Computed values

Compound & Space group & System & observed & Functional & Result \\
\hline
intermetallic Mg$_2$Sc$_2$Cu & I4/mmm & - & - & hybrid DFT (HSE06) & near-Fermi-level density of states (DOS, window half-width ≈ 0.2 eV) 0.365 states/eV per atom \\
Hg$_3$Sn$_2$Se$_5$ (mercury tin selenide) & I4/mmm & - & - & TM & near-Fermi-level density of states (DOS, window half-width ≈ 0.2 eV) 0.278 states/eV per atom \\
intermetallic Ag$_4$CuAl$_5$ & P4/mmm & cell parameters taken from Rh$_4$CuAl$_5$ & - & DFT (PBEsol) & near-Fermi-level density of states (DOS, window half-width ≈ 0.2 eV) 0.314 states/eV per atom \\
Co$_2$NbGe$_2$ (cobalt niobium germanide) & I4/mmm & - & - & vdW-DF2 & near-Fermi-level density of states (DOS, window half-width ≈ 0.2 eV) 0.741 states/eV per atom \\
MnGe & P6/mmm & - & MnGe (P213): ordered moment = 1.81 μB (for Mn, in a model of a helix of constant moment, at 1.8 K, by neutron diffraction, on a powder) & AM05 & near-Fermi-level density of states (DOS, window half-width ≈ 0.2 eV) 0.653 states/eV per atom; spin polarization near E$_F$ 8.99 %; highest spin moment of any atom 1.976 μ_B \\
intermetallic Ti$_2$TaAl & P4/mmm & - & - & DFT (LDA) & near-Fermi-level density of states (DOS, window half-width ≈ 0.2 eV) 1.081 states/eV per atom; mean carrier speed at the Fermi energy 3.263 10⁵ m/s \\
Mg2InO4 & I4/mmm & - & - & r2SCAN+D3(BJ) & near-Fermi-level density of states (DOS, window half-width ≈ 0.2 eV) 0.846 states/eV per atom \\
intermetallic Au$_2$AgSn$_4$ & R-3m & - & - & AM05 & near-Fermi-level density of states (DOS, window half-width ≈ 0.2 eV) 0.408 states/eV per atom \\
Ag2Al & Pmmn & -0.5% biaxial strain in the (001) plane & - & hybrid DFT (HSE06) & near-Fermi-level density of states (DOS, window half-width ≈ 0.2 eV) 0.286 states/eV per atom \\
IrGe (iridium germanide) & P6$_3$/mmc & - & - & optB88-vdW & near-Fermi-level density of states (DOS, window half-width ≈ 0.2 eV) 0.376 states/eV per atom; mean carrier speed at the Fermi energy 7.863 10⁵ m/s; energy relative to the Pnma phase 36.10 meV per atom \\
Ti$_2$SiMoC$_4$ & C2/m & - & - & DFT (PBEsol) & near-Fermi-level density of states (DOS, window half-width ≈ 0.2 eV) 0.305 states/eV per atom; Voigt–Reuss–Hill shear modulus 188.2 GPa; aggregate Young's modulus Y (VRH) 461.8 GPa; Poisson's ratio (Hill) 0.227; longitudinal acoustic velocity (polycrystalline average) 9.587 km s⁻¹; polycrystalline shear wave velocity 5.697 km s⁻¹ \\
Mg$_3$Y$_3$AgCuZn & P-6 & - & - & mBEEF & near-Fermi-level density of states (DOS, window half-width ≈ 0.2 eV) 0.821 states/eV per atom \\
intermetallic Sc$_3$HfCo$_4$ & Pmmm & - & - & DFT (PBEsol) & near-Fermi-level density of states (DOS, window half-width ≈ 0.2 eV) 0.520 states/eV per atom; spin polarization near E$_F$ 32.67 %; highest spin moment of any atom 0.487 μ_B \\
intermetallic CuCo$_5$ & Cmmm & - & - & mBEEF & near-Fermi-level density of states (DOS, window half-width ≈ 0.2 eV) 0.700 states/eV per atom; spin polarization near E$_F$ -61.81 %; highest spin moment of any atom 1.853 μ_B \\
CdCu$_2$O$_3$ (cadmium copper oxide) & Cmmm & - & - & hybrid DFT (HSE06) & near-Fermi-level density of states (DOS, window half-width ≈ 0.2 eV) 0.233 states/eV per atom \\
Sc$_2$CoSiGe & C2/m & - & - & DFT (PBEsol) & near-Fermi-level density of states (DOS, window half-width ≈ 0.2 eV) 0.635 states/eV per atom \\
LiRu$_2$P (lithium ruthenium phosphide) & Cmcm & - & - & OFR2 & near-Fermi-level density of states (DOS, window half-width ≈ 0.2 eV) 0.375 states/eV per atom \\
SnInO$_4$ (tin indium oxide) & I-4m2 & (110) plane strained biaxially by -3.6% & - & WC & near-Fermi-level density of states (DOS, window half-width ≈ 0.2 eV) 1.116 states/eV per atom \\
gamma''-NbNi3 & I4/mmm & -0.75% biaxial strain in the (001) plane & - & AM05 & near-Fermi-level density of states (DOS, window half-width ≈ 0.2 eV) 0.413 states/eV per atom; mean carrier speed at the Fermi energy 4.050 10⁵ m/s \\
Cu2PbTe3 & Imm2 & at 2 GPa & - & WC & near-Fermi-level density of states (DOS, window half-width ≈ 0.2 eV) 0.521 states/eV per atom \\
La$_4$Ge$_2$SSe & Cmmm & under an applied pressure of 2 GPa & - & AM05 & near-Fermi-level density of states (DOS, window half-width ≈ 0.2 eV) 0.302 states/eV per atom \\
intermetallic RhCo$_6$Pt & P4/mmm & (100) plane strained biaxially by -4.5% & - & DFT (PBEsol) & near-Fermi-level density of states (DOS, window half-width ≈ 0.2 eV) 1.209 states/eV per atom; spin polarization near E$_F$ -46.18 %; highest spin moment of any atom 1.733 μ_B; half-trace of the in-plane stress tensor (compression negative) -17.86 GPa \\
intermetallic Sr$_2$AuAl & R3m & cell parameters taken from Sr$_2$RhAl & - & MS-PBEl & near-Fermi-level density of states (DOS, window half-width ≈ 0.2 eV) 0.966 states/eV per atom; mean carrier speed at the Fermi energy 3.754 10⁵ m/s \\
CaAg6Ge2 & P4/mmm & - & - & DFT (r2SCAN) & near-Fermi-level density of states (DOS, window half-width ≈ 0.2 eV) 0.249 states/eV per atom \\
Ir$_2$Ni$_2$Ge$_3$Si & Pm & - & - & TPSS & near-Fermi-level density of states (DOS, window half-width ≈ 0.2 eV) 0.256 states/eV per atom \\
GaAl$_3$N$_3$As & P3m1 & - & - & PBEsol+SOC & near-Fermi-level density of states (DOS, window half-width ≈ 0.2 eV) 0.126 states/eV per atom \\
WAu4 & I4/m & - & - & MGGAC & near-Fermi-level density of states (DOS, window half-width ≈ 0.2 eV) 0.913 states/eV per atom \\
Ni3Te4 & R-3m & at 20 GPa & - & HISS & near-Fermi-level density of states (DOS, window half-width ≈ 0.2 eV) 0.453 states/eV per atom \\
TaGe$_2$ (tantalum germanide) & P6$_2$22 & - & - & MS1 & near-Fermi-level density of states (DOS, window half-width ≈ 0.2 eV) 0.374 states/eV per atom \\
intermetallic W$_3$Ru$_2$ & R-3m & - & - & hybrid DFT (HSE06) & near-Fermi-level density of states (DOS, window half-width ≈ 0.2 eV) 0.538 states/eV per atom \\
intermetallic Ti$_5$Ga & Cmmm & - & - & optB86b-vdW & near-Fermi-level density of states (DOS, window half-width ≈ 0.2 eV) 1.254 states/eV per atom \\
Ti3V3C4 & P3m1 & - & - & DFT (r2SCAN) & near-Fermi-level density of states (DOS, window half-width ≈ 0.2 eV) 0.451 states/eV per atom; spin polarization near E$_F$ 1.56 %; highest spin moment of any atom 0.880 μ_B \\